Simulation summary

Formula & Space group & Case & Functional & Remark & Result & expt. \\
\hline
SbNbTe5 & Pm & - & PET-OMat-S (machine-learned potential) & - & lowest optical-branch frequency at the BZ center (negative for an imaginary mode) -82.22 cm⁻¹ & - \\
fluorite-type PtSn2 & Fm-3m & - & optB86b-vdW & - & stiffness matrix element C44 20.02 GPa; Poisson's ratio (Hill) 0.388; speed of sound (longitudinal, polycrystalline) 3.544 km s⁻¹; transverse sound velocity vt of the polycrystalline aggregate 1.518 km s⁻¹; Debye characteristic temperature from elastic data 179.8 K & - \\
GdRh4Sn2Ge4 & I-42m & - & PBE+U & - & V/N 19.2 Å³ per atom & - \\
Sc3B5N8 & P3m1 & - & PBE+D3(BJ) & - & density 2.996 g cm⁻³; mean distance to the closest neighbouring atom 1.718 Å; a-axis length 2.666 Å; lattice constant c 27.11 Å; average first-shell bond length around the Sc site 2.056 Å & - \\
SiC & R-3m & - & DFT (PBE) & - & calculated band gap Eg 0.43 eV & SiC (hexagonal, P63mc): band gap = 3.26 eV \\
Cs4K2Ni2O5 & C2/m & - & PBE+U & - & net spin moment 0.00 μB per atom & - \\
ordered Cd0.25Hg0.75Te & P-4m2 & - & PET-MAD-S 1.6 (machine-learned potential) & - & formation energy -0.30 eV/atom & - \\
CrMnO4 & Cmmm & - & HSE06 hybrid DFT & - & maximum local spin moment 2.521 μ_B & - \\
HfTi3Si4 & Pmmm & - & DFT (PBEsol) & - & average DOS within approximately ±0.2 eV of the Fermi level 0.512 states/eV per atom & - \\
cubic LaAlO3 & - & with the lattice vectors of YAlO3 & DFT-LDA & - & calculated band gap Eg 3.37 eV & unstrained LaAlO3 (perovskite, R-3c): band gap = 5.6 eV \\
rock-salt HfN & Fm-3m & - & DFT (PBE) & - & formation energy -1.68 eV/atom & formation enthalpy = -369.3 kJ/mol (298 K) \\
InF3 & Pm-3m & with the lattice vectors of ScF3 & BLYP & - & Voigt–Reuss–Hill shear modulus 32.16 GPa; VRH Young's modulus 89.39 GPa; stiffness matrix element C11 329.5 GPa; stiffness matrix element C12 38.19 GPa; stiffness matrix element C44 2.70 GPa & - \\
alpha-quartz SiO2 & P3221 & - & r2SCAN meta-GGA & - & calculated Eg^dir 6.877 eV & SiO2 (P42/mnm): optical gap = 8.75 eV (single crystal, 290 K, optical absorption threshold) \\
ordered CdSe0.5S0.5 & Pmn21 & - & DFT (PBE) & doubtful & static dielectric constant ε0 11.6 & - \\
Ag2TaNbO6 & R3 & ε_biax = +4.5% in the (0001) plane, all other strains zero & DFT (PBE) & - & directionally averaged hole effective mass (harmonic mean) 2.437 m₀; strain energy Es 42.96 meV/atom; average in-plane stress (tensile positive) 10.43 GPa & - \\
CuO & P42/mmc & +3% biaxial strain in the (001) plane & DFT (PBE) & - & V/N 11.8 Å³ per atom & unstrained CuO (C2/c): volume = 10.13 Å³/atom (diffraction) \\
cubic HgTe & F-43m & under uniaxial strain of -1.6% in the [110] direction & MACE-MPA-0 (machine-learned potential) & without LO-TO splitting & highest-frequency Γ mode without LO–TO splitting 98 cm⁻¹ & HgTe (zinc blende, F-43m): highest zone-centre phonon = 116 cm⁻¹ (film, 1.5 K, resonant Raman scattering) \\
Ge3Si3N8 & R-3m & +1% biaxial strain in the (0001) plane & PBE+D3(BJ) & - & directionally averaged hole effective mass (harmonic mean) 0.861 m₀; strain energy Es 3.661 meV/atom; average in-plane stress (tensile positive) 6.468 GPa & - \\
MgInAlO4 & Imma & under uniaxial strain of +2% in the [001] direction & SevenNet-0+D3(BJ) (machine-learned potential) & - & strain energy Es 1.953 meV/atom; applied uniaxial stress (σ > 0 for tension) 2.842 GPa & - \\
Sc3BiO6 & R-3 & R3-type order, 12% pairs of dissimilar atoms & DFT (PBE) & doubtful: it includes the strain energy of another functional's geometry & energy difference ΔE with respect to the R3 arrangement having 50% dissimilar-atom pairs 19.73 meV/atom & - \\
RuIr & P-6m2 & - & CHGNet 0.3.0 (machine-learned potential) & - & V/N 14.2 Å³ per atom & - \\
ZnCdAl & P4mm & - & DFT (PBEsol) & - & lowest optical-branch frequency at the BZ center (negative for an imaginary mode) 37.54 cm⁻¹ & - \\
InNbS4 & - & free-standing 2D crystal & HSEsol & - & IP 6.64 eV & - \\
NiNbMo2 & Fm-3m & - & DFT (PBE) & - & density 9.379 g cm⁻³; mean distance to the closest neighbouring atom 2.703 Å; a-axis length 6.243 Å; mean Ni-site bond distance (CN = 8) 2.703 Å & - \\